DFT results

With DFT-r2SCAN, we obtain for SrCaAl₄Pt₂Pb₂ (space group Amm2, orthorhombic) a mean distance from Ca to its 16 nearest neighbours of 3.528 Å.

With HSEsol, we obtain for W₂MoSi (space group Ama2, orthorhombic) (constrained to the V₂MoSi lattice) a density of states within about 0.2 eV of the Fermi level of 0.268 states/eV per atom.

With PET-OMat-S (machine-learned potential), we obtain for La2Cu (space group P-3m1) a volume of 30.4 Å³ per atom.

Calculations on Pb₅Se₄Te (space group R3̄m, rhombohedral) (pressurized to 8 GPa) with GFN1-xTB (tight binding) (remark: without LO-TO splitting) yield a highest zone-center phonon frequency of 202 cm⁻¹.

Calculations on L10 iron platinum with MACE-MPA-0 (machine-learned potential) yield a volume of 14.1 Å³ per atom. In experiments on it, the volume is 13.70 Å³/atom (diffraction).

Calculations on InPt₂Si₂ (space group C2/m, monoclinic) with DFT-r2SCAN yield a lowest optical phonon at the zone centre (negative if imaginary) of 49.44 cm⁻¹.

Calculations on MoRu (space group Pmma, orthorhombic) with r2SCAN+SOC yield a density of states within about 0.2 eV of the Fermi level of 1.107 states/eV per atom and a mean Fermi velocity of 3.787 10⁵ m/s.

With DFT-r2SCAN, we obtain for CaCuAgSi₂ (space group I4̄m2, tetragonal) a resistivity from phonons at 300 K (in the basal plane) of 10.13 μΩ cm, a resistivity from phonons at 300 K (along c) of 6.826 μΩ cm, an electron-phonon coupling constant λ of 0.240 and an electrons' mean free path at 300 K of 16.81 nm.

With DFT-HSE06, we obtain for BaMgPt₂Si (space group I4̄m2, tetragonal) a bulk modulus of 76 GPa.

Calculations on dilithium metasilicate (space group Cc, monoclinic) with SevenNet-l3i5 (machine-learned potential) yield a shear modulus (Hill average) of 42.94 GPa, a Young's modulus (Hill average) of 106.2 GPa, a Poisson's ratio (Hill average) of 0.236, a longitudinal speed of sound in a polycrystal of 7.143 km/s, a transverse speed of sound in a polycrystal of 4.198 km/s and an elastic Debye temperature of 638.4 K.

Calculations on Li₄AgBr₅ (space group R3m, rhombohedral) with DFT-PBEsol yield a bulk modulus of 22 GPa.

Calculations on YZn2Ge (space group P4/mmm) (+2.4% biaxial strain in the (001) plane) with PET-OMAD-S (machine-learned potential) yield an energy relative to the unstrained cell of 10.11 meV/atom and a mean in-plane stress, positive in tension of 3.480 GPa.

With DFT-PBEsol, we obtain for CrRh₄CuGa₂ (space group P4/mmm, tetragonal) (pressurized to 7.5 GPa) a density of states within about 0.4 eV of the Fermi level of 0.640 states/eV per atom, a highest zone-centre vibration of the computed cell of 287.4 cm⁻¹ and a largest spin moment on one atom of 2.271 μB.

With DFT-r2SCAN, we obtain for Mg3CdZn4Te8 (space group P3m1) a lowest optical phonon at the zone centre (negative if imaginary) of 17.89 cm⁻¹, a mean lattice thermal conductivity at 300 K of 5.698 W/(m K), a lattice thermal conductivity across the c axis at 300 K of 6.669 W/(m K), a lattice thermal conductivity along the c axis at 300 K of 3.756 W/(m K) and a mean lattice thermal conductivity at 300 K with a single isotope of each element of 5.881 W/(m K).

With PET-MAD-S 1.6 (machine-learned potential), we obtain for Zr₂MoAu (space group P4/mmm, tetragonal) a lowest optical phonon at the zone centre (negative if imaginary) of 93.71 cm⁻¹.

Calculations on SrZnSeO5 (space group C2/c) with DFT-PBEsol (remark: doubtful) yield a static dielectric constant of 18.0.

Calculations on AgAuSn (space group I4mm, tetragonal) with DFT-PBEsol yield a lowest optical phonon at the zone centre (negative if imaginary) of 80.67 cm⁻¹.

Calculations on Hg₅S₃SeTe (space group R3m, rhombohedral) with DFT-r2SCAN yield a formation energy of -0.20 eV per atom.

With PET-OMAD-S (machine-learned potential), we obtain for ZrCuZn₂ (space group F4̄3m, cubic) a volume of 14.9 Å³ per atom.

With DFT-PBEsol, we obtain for Ba₄Y₃BiO₁₀ (space group P1, triclinic) a calculated smallest direct gap of 3.157 eV.

With DFT (LDA), we obtain for SnCdSeTe (space group Pmn2₁, orthorhombic) a density of states within about 0.2 eV of the Fermi level of 0.295 states/eV per atom.

With DFT-r2SCAN, we obtain for CsCaI3 (space group Cmcm) a lowest optical phonon at the zone centre (negative if imaginary) of 32.18 cm⁻¹, a mean electronic relative permittivity of 3.308 and a long-wavelength refractive index (mean over directions) of 1.819.

With rVV10, we obtain for CaLa2Al2 (space group Cmmm) a density of states within about 0.2 eV of the Fermi level of 1.326 states/eV per atom.

Calculations on 2H-elemental silicon (uniaxial strain ∥ [0001]: +1%) with PET-MAD-S 1.6 (machine-learned potential) yield an energy relative to the unstrained cell of 1.219 meV/atom and a uniaxial stress, positive in tension of 1.890 GPa.